Formula & Symmetry & Case & Theory & Remark & Result & measured \\
\hline
rubidium potassium aluminum fluoride RbKAl2F8 & Cmmm, #65 & neutral V_F (site 3 of 3), 24-site supercell & PBEsol & - & mean outward NN displacement Δr around the defect -0.019 Å; maximum displacement of a host atom from its unrelaxed position 0.106 Å & - \\
boron nitride (BN) & Cmc21, #36 & ε_biaxial = +1.6%, strain plane (11-20) & PBEsol & - & lattice constant a 2.534 Å; lattice constant b 4.474 Å; lattice parameter c 4.273 Å & - \\
magnesium platinum silicide Mg2PtSi & P63/mmc, #194 & (10-10)-oriented surface, film thickness 3.7 Å & PBE & doubtful & N(E) within ~0.2 eV of EF 0.460 states/eV per atom & - \\
lithium aluminum tantalum oxide Li4AlTaO6 & Amm2, #38 & (010)-oriented surface, film thickness 10.3 Å & PBEsol & - & avg. NN distance rNN 1.857 Å; film thickness (nucleus to nucleus) 9.096 Å; shortest interatomic contact 1.728 Å & - \\
vanadium tin sulfide VSnS4 & P2/m, #10 & 2D form, 3-layer stack & LDA & - & net magnetic moment μ 0.10 Bohr magnetons per atom & - \\
tantalum niobium phosphide TaNb2P3 & P-6m2, #187 & Hf_Nb, 1 of 8 replaced & PET-OMat-S (machine-learned potential) & - & substitution energy E_sub -0.38 eV & - \\
germanium diselenide (GeSe2) & - & Al_Ge in a sheet, doped with 8.33% aluminum & PBE & - & vacuum work function 4.99 eV & - \\
1T-hafnium diselenide & P-3m1, #164 & 2D form, 4-layer stack & PBE+D3(BJ) & - & electron affinity χ 5.08 eV & - \\
potassium fluoride (KF) & Fm-3m, #225 & (001)-oriented surface, film thickness 21.2 Å & HSE06@PBE & - & electron affinity χ 0.65 eV & - \\
SnGe3O8 & Immm & - & LDA & - & average volume per atom 9.7 A^3/atom & - \\
TiGe2O6 & C2, #5 & - & SevenNet-0 (machine-learned potential) & - & Hill shear modulus 16.57 GPa; VRH-averaged elastic modulus E 39.39 GPa; max. Γ phonon freq. (computed cell) 928.0 1/cm; energy of mixing ΔE_mix (reference states: GeO2 and TiO2, both in space group P3221) -6.171 meV per atom; νH 0.189; aggregate compressional wave velocity VP 3.638 km s⁻¹ & - \\
vacancy-ordered double perovskite cesium hexachlorotellurate & Fm-3m, #225 & - & PBE & - & average volume per atom 35.2 A^3/atom & volume = 31.69 Å³/atom (diffraction) \\